DFT results

trigonal CdMg2Bi2 (P-3m1) by PBEsol → DOS near E_F (about ±0.2 eV) 0.290 states/eV per atom
MoNb2N3 (P-6m2) by LDA → DOS near E_F (about ±0.2 eV) 0.376 states/eV per atom
rock-salt ZrN (Fm-3m) by r2SCAN → DOS near E_F (about ±0.2 eV) 0.316 states/eV per atom, average v_F 10.65 10⁵ m/s
cubic LiGa3 (Pm-3m) by rSCAN → DOS near E_F (about ±0.2 eV) 0.314 states/eV per atom, average v_F 13.34 10⁵ m/s
211 MAX phase Nb2AlC, (10-10) plane strained biaxially by -4.5%, remaining dimensions unchanged by r2SCAN → DOS near E_F (about ±0.2 eV) 0.323 states/eV per atom, E(ε) − E(0) 91.86 meV atom⁻¹, average of the two in-plane principal stresses (tension taken as positive) -24.93 GPa
Ti2CN (R-3m) by r2SCAN → DOS near E_F (about ±0.2 eV) 0.321 states/eV per atom, average v_F 6.196 10⁵ m/s, polarization-averaged intraband plasma energy 6.293 eV, intraband plasma energy for polarisation parallel to the basal plane 6.397 eV, c-axis Drude plasma frequency 6.081 eV, direction-averaged resistivity scaling figure of merit (ρ_0λ) 8.703 10⁻¹⁶ Ω m²
hexagonal LaInGe (P63/mmc) by PBE → DOS near E_F (about ±0.2 eV) 0.357 states/eV per atom
tetragonal LaC2, (001)-plane biaxial strain: +1% by r2SCAN → DOS near E_F (about ±0.2 eV) 0.320 states/eV per atom, average v_F 7.639 10⁵ m/s, polarization-averaged intraband plasma energy 5.773 eV, intraband plasma energy for polarisation parallel to the basal plane 5.261 eV, c-axis Drude plasma frequency 6.680 eV, direction-averaged resistivity scaling figure of merit (ρ_0λ) 12.85 10⁻¹⁶ Ω m²
L12 ScPt3, [001] axis strained uniaxially by +3% by RPBE → DOS near E_F (about ±0.2 eV) 0.679 states/eV per atom, average v_F 3.861 10⁵ m/s
cubic Mo3Ag (Pm-3m), in the unit cell of Mo3Ni by r2SCAN → DOS near E_F (about ±0.2 eV) 0.495 states/eV per atom, average v_F 7.615 10⁵ m/s
tetragonal Ta2Co (I4/mcm), in the unit cell of Ta2Si by PBEsol → DOS near E_F (about ±0.2 eV) 0.907 states/eV per atom
rock-salt TiC (Fm-3m), at 12 GPa by PBE → DOS near E_F (about ±0.2 eV) 0.147 states/eV per atom, VRH shear modulus G 198.3 GPa, Young's modulus (Voigt–Reuss–Hill average) 487.6 GPa, elastic constant C11 620.3 GPa, elastic constant C12 140.7 GPa, elastic constant C44 174.6 GPa [measured: TiC (Fm-3m) at ambient pressure: shear modulus = 188.51 GPa, Young's modulus = 462 GPa (5% porosity), C11 = 500 GPa, C12 = 110 GPa (single crystal); TiC (halite, Fm-3m) at ambient pressure: C44 = 178 GPa (single crystal)]